| Formula | Symmetry | Method | Remark | Result | experimental value |
|---|---|---|---|---|---|
| keatite (SiO₂) | - | HSE06 | - | calculated minimum direct energy gap 7.66 eV | SiO2 (P42/mnm): optical gap = 8.75 eV (single crystal, 290 K, optical absorption threshold) |
| ZnGeTeO₆ | P312 | HSE06 | - | calculated minimum direct energy gap 4.12 eV | - |
| SrMnSbF | P4/nmm | r²SCAN | - | calculated minimum direct energy gap 1.13 eV | - |
| CaBiS₂F | P4/nmm | HSE06+D3 | - | calculated minimum direct energy gap 1.02 eV; calculated SOC-corrected band gap 0.48 eV; crystallographic density Dx 5.36 g/cm^3; decomposition energy ΔEd (compound minus competing phases) 36 meV per atom | - |
| HfSe₂Br₂ | C2/m | HSE06+D3 | - | calculated minimum direct energy gap 1.85 eV; calculated SOC-corrected band gap 1.78 eV; crystallographic density Dx 6.40 g/cm^3; decomposition energy ΔEd (compound minus competing phases) 19 meV per atom | - |
| CsDyO₂ | P6₃/mmc | HSE06 | 4f levels left out | calculated minimum direct energy gap 4.43 eV | - |
| Mg₂Zn₃SeS₄ | I-4m2 | HSE06 | - | calculated minimum direct energy gap 3.30 eV; calculated SOC-corrected band gap 3.21 eV | - |
| KNaLaNbO5 | P4/nmm | HSE06 | - | calculated minimum direct energy gap 5.12 eV; calculated SOC-corrected band gap 5.06 eV | - |
| ScAlO₃ perovskite | Pnma | HSE06 | - | calculated minimum direct energy gap 6.75 eV | - |
| Ga4SiC4 | P63mc | HSE06 | - | calculated minimum direct energy gap 2.74 eV; calculated SOC-corrected band gap 1.65 eV | - |
| Bi₄V₂O₁₁ | P2₁/c | HSE06 | - | calculated minimum direct energy gap 3.57 eV | - |
| LiMg₂IO₆ | R3 | HSE06 | - | calculated minimum direct energy gap 5.11 eV | - |
| CuAu-ordered InGaP₂ | P-4m2 | HSEsol | - | calculated minimum direct energy gap 1.81 eV; calculated SOC-corrected band gap 1.77 eV; crystallographic density Dx 4.58 g/cm^3; decomposition energy ΔEd (compound minus competing phases) 26 meV per atom | Ga0.5In0.5P (alloy, F-43m): band gap = 1.9 eV (298 K, direct, random alloy (disordered Ga/In)); InGaP2 (phase not stated): band gap = 1.83 eV (p-type) |
| CsSc(SeO3)2 | P63mc | HSE06 | - | calculated minimum direct energy gap 5.84 eV | CsSc(SeO3)2 (Pnma): optical gap = 5.2 eV (298 K, UV-vis diffuse reflectance) |
| HgMoO₄ | C2/c | HSE06 | - | calculated minimum direct energy gap 3.84 eV | - |
| Sc₂InS₄ | C2/m | r2SCANh | - | calculated minimum direct energy gap 2.73 eV; calculated SOC-corrected band gap 2.61 eV; crystallographic density Dx 3.49 g/cm^3 | - |
| LaCuS₂ | P2₁/c | HSE06 | - | calculated minimum direct energy gap 2.19 eV; calculated SOC-corrected band gap 2.18 eV | - |
| LuCu₂O₄ | I4₁/a | HSE06 | - | calculated minimum direct energy gap 2.12 eV; crystallographic density Dx 8.20 g/cm^3; decomposition energy ΔEd (compound minus competing phases) 23 meV per atom | - |
| DySeF | P4/nmm | HSE06+D3 | 4f levels left out | calculated minimum direct energy gap 1.59 eV; calculated SOC-corrected band gap 1.39 eV | - |
| Ga₁₀Ge₂O₁₉ | Pm | HSE06 | - | calculated minimum direct energy gap 3.78 eV | - |
| YSc₃O₆ | Ia-3 | r²SCAN | - | calculated minimum direct energy gap 4.24 eV | - |
| Bi₂WO₆ | Aea2 | HSE06 | - | calculated minimum direct energy gap 3.32 eV | - |
| Li2CdGeS4 | Pmn21 | HSE06 | - | calculated minimum direct energy gap 3.46 eV; calculated SOC-corrected band gap 3.44 eV | band gap = 3.15 eV, band gap = 3.15 eV |
| Rh₇WSe₃₆Cl₂₄ | P1 | HSE06 | - | calculated minimum direct energy gap 1.77 eV | - |